Task: estimate the PBEsol result for NiPtF₆ in No. 148 (biaxially strained by +1.5% in the (101̄0) plane, cell otherwise fixed).
Answer: lowest optical phonon at the zone centre (negative if imaginary) 136.0 cm⁻¹

Q: What does HSE06+BSE give for potassium fluoride (KF) in No. 225 (biaxially strained by -1.6% in the (111) plane)?
A: The binding energy of the lowest direct exciton is 1.657 eV, the energy of the lowest bright exciton is 6.515 eV and the refractive index at 589 nm with excitons is 1.483.
Experimentally, unstrained KF (Fm-3m) has an exciton binding energy of 900 meV (Frenkel exciton) and a refractive index of 1.362 (at 589 nm).

Task: estimate the optB88-vdW result for Sr₆S₅ in No. 12.
Answer: computed smallest direct gap 0.719 eV

Task: estimate the r2SCAN+SOC result for Ti₃V₃C₂N₄ in No. 156.
Answer: density of states within about 0.4 eV of the Fermi level 0.464 states/eV per atom

Q: What does WC give for K₂LiP in No. 160?
A: The volume is 31 Å³/atom.

Task: estimate the PBEsol result for NiCo2SiGe in P-6m2 (at 6 GPa).
Answer: density of states within about 0.2 eV of the Fermi level 0.863 states/eV per atom, Drude plasma energy (mean over directions) 4.170 eV, Drude plasma energy (in the basal plane) 4.570 eV, Drude plasma energy (along c) 3.227 eV, resistivity times mean free path, ρλ (mean over directions) 10.79 10⁻¹⁶ Ω m² and resistivity times mean free path, ρλ (in the basal plane) 9.387 10⁻¹⁶ Ω m²

Task: estimate the PET-OMAD-S (machine-learned potential) result for Ba2AuCu in R3m (+1.2% uniaxial strain along [1-100]).
Answer: lowest optical phonon at the zone centre (negative if imaginary) 76.93 cm⁻¹

Task: estimate the r²SCAN result for MgCu₂GeTe₄ in No. 121 (remark: doubtful).
Answer: electron effective mass 0.29 m_e